{"formula": "MnFePt6", "sg": "P4/mmm", "case": "on the lattice of MnFeNi6", "xc": "DFT-PBE", "remark": "doubtful", "DOS near E_F (about ±0.2 eV) [states/eV per atom]": 0.981, "degree of spin polarisation around E_F [%]": -6.30, "largest local magnetic moment (spin contribution) [μB]": 3.121}
{"formula": "PdIn4", "sg": "C2/m", "xc": "DFT-PBEsol", "DOS near E_F (about ±0.2 eV) [states/eV per atom]": 0.374}
{"formula": "CaZn₂ intermetallic", "sg": "Imma", "xc": "DFT (LDA)", "DOS near E_F (about ±0.2 eV) [states/eV per atom]": 0.527}
{"formula": "iridium platinum silicide (IrPtSi₂)", "sg": "Pmn2₁", "xc": "r²SCAN+SOC", "DOS near E_F (about ±0.2 eV) [states/eV per atom]": 0.122}
{"formula": "copper gallium silicide (CuGaSi)", "sg": "F-43m", "case": "fixed AgGaSi cell", "xc": "PW91", "DOS near E_F (about ±0.2 eV) [states/eV per atom]": 0.332, "mean Fermi speed [10⁵ m/s]": 8.818}
{"formula": "tantalum hafnium silicide (TaHfSi₂)", "sg": "Pmmn", "xc": "revPBE", "DOS near E_F (about ±0.2 eV) [states/eV per atom]": 0.410}
{"formula": "manganese aluminum antimonide (Mn₂AlSb)", "sg": "P2₁", "xc": "LAK", "DOS near E_F (about ±0.2 eV) [states/eV per atom]": 0.560, "degree of spin polarisation around E_F [%]": -33.54, "largest local magnetic moment (spin contribution) [μB]": 3.166}
{"formula": "tantalum vanadium sulfide (TaVS₅)", "sg": "Pm", "case": "under an applied pressure of 3 GPa", "xc": "DFT (LDA)", "DOS near E_F (about ±0.2 eV) [states/eV per atom]": 0.426}
{"formula": "HgSn4S5", "sg": "I4/mmm", "case": "on the lattice of PbSn4S5", "xc": "DFT-PBE", "DOS near E_F (about ±0.2 eV) [states/eV per atom]": 0.237}
{"formula": "Li₂PbGa intermetallic", "sg": "P4/mmm", "xc": "SCAN", "remark": "doubtful: the k-mesh, or the interpolation on it, may be too coarse", "DOS near E_F (about ±0.2 eV) [states/eV per atom]": 0.267, "mean Fermi speed [10⁵ m/s]": 10.36}
{"formula": "MnFePdPt intermetallic", "sg": "Pmm2", "case": "fixed MnFePdNi cell", "xc": "DFT (LDA)", "DOS near E_F (about ±0.2 eV) [states/eV per atom]": 1.301, "mean Fermi speed [10⁵ m/s]": 2.317, "degree of spin polarisation around E_F [%]": 32.22, "largest local magnetic moment (spin contribution) [μB]": 2.291}
{"formula": "Ti4Si3Ge", "sg": "Fmmm", "xc": "DFT-PBEsol", "DOS near E_F (about ±0.2 eV) [states/eV per atom]": 0.583}
{"formula": "molybdenum hydride (MoH)", "sg": "P4₂/mmc", "case": "fixed TiH cell", "xc": "revTPSS", "DOS near E_F (about ±0.2 eV) [states/eV per atom]": 0.682, "mean Fermi speed [10⁵ m/s]": 4.295}
{"formula": "neodymium copper oxide (Nd₂CuO₄)", "sg": "I4/mmm", "case": "fixed Gd₂CuO₄ cell", "measured": "Nd2CuO4 (I4/mmm): ordered moment 1.3 μB (for Nd, roughly, at 0.4 K, by neutron scattering, on a single crystal)", "xc": "DFT (LDA)", "DOS near E_F (about ±0.2 eV) [states/eV per atom]": 2.674, "degree of spin polarisation around E_F [%]": 97.36, "largest local magnetic moment (spin contribution) [μB]": 2.703}
{"formula": "lead titanium manganese oxide (Pb₂TiMnO₆)", "sg": "P4/mmm", "case": "ε = -2.4% along [110], all other strain components zero", "xc": "DFT (LDA)", "DOS near E_F (about ±0.2 eV) [states/eV per atom]": 0.150, "degree of spin polarisation around E_F [%]": 76.34, "largest local magnetic moment (spin contribution) [μB]": 2.513, "energy difference ΔE with respect to the unstrained lattice [meV per atom]": 7.757, "stress along the uniaxial loading direction (positive for tension) [GPa]": -8.938}
{"formula": "Sn₂GeSi", "sg": "Pmm2", "case": "ε_biax = +3% in the (001) plane", "xc": "r²SCAN+D3(BJ)", "remark": "doubtful", "DOS near E_F (about ±0.2 eV) [states/eV per atom]": 0.044}